Simulation summary

With r²SCAN, we obtain for Nb6RuSn (Pm-3) a volume of 17.8 A^3/atom.
Calculations on Rh (Fm-3m) with PBEsol yield a ν_VRH of 0.248, an aggregate compressional wave velocity VP of 6.514 km s⁻¹, an isotropic aggregate VS of 3.771 km s⁻¹ and a Debye temperature derived from elastic moduli of 523.4 K. As measured, Rh (Fm-3m) has a Poisson's ratio of 0.26 (polycrystal, 295 K), a longitudinal speed of sound of 6 km/s, a transverse speed of sound of 3.64 km/s and a Debye temperature of 480 K (low-temperature value).
Calculations on Pd2RbCs3Se4 (C2, #5) with PET-OMAD-S+D3(BJ) (machine-learned potential) yield a volume of 28.7 A^3/atom.
With r²SCAN, we obtain for SnAg2BaS2Se2 (C2, #5) (-2% biaxial strain in the (001) plane) a min. optical phonon freq. at Γ (imag. as negative) of 40.62 cm^-1.
Calculations on Al2PSb (R3m, #160) (on the lattice of Ga2PSb) with MS-PBEl yield a calculated lowest direct band-gap energy E_dir of 0.905 eV.
Calculations on SrPt3Ga4 (P4/mmm) with WC yield a N(E) within ~0.2 eV of EF of 0.450 states/eV per atom.
Calculations on SnCuIrHf (I-4m2, #119) with HSEsol+SOC yield a calculated VBM–CBM gap of 0.66 eV.
With HSE06, we obtain for Al2Ag2Se2TeS (P1, #1) a calculated VBM–CBM gap of 2.32 eV.
With SevenNet-0 (machine-learned potential), we obtain for K3O4Br (I4/mmm, #139) a formation energy from the elements of -1.10 eV per atom.
Calculations on ZrVPb (I4/mmm) (on the lattice of ZrVSb) with HSE06 yield a min. optical phonon freq. at Γ (imag. as negative) of 66.57 cm^-1.
With SevenNet-0 (machine-learned potential), we obtain for Zr2N2Se (P63/mmc, #194) (at 12 GPa) a volume of 14.7 A^3/atom.
With PBEsol, we obtain for TiIrCdAl (F-43m) an electron effective mass of 1.61 m_e.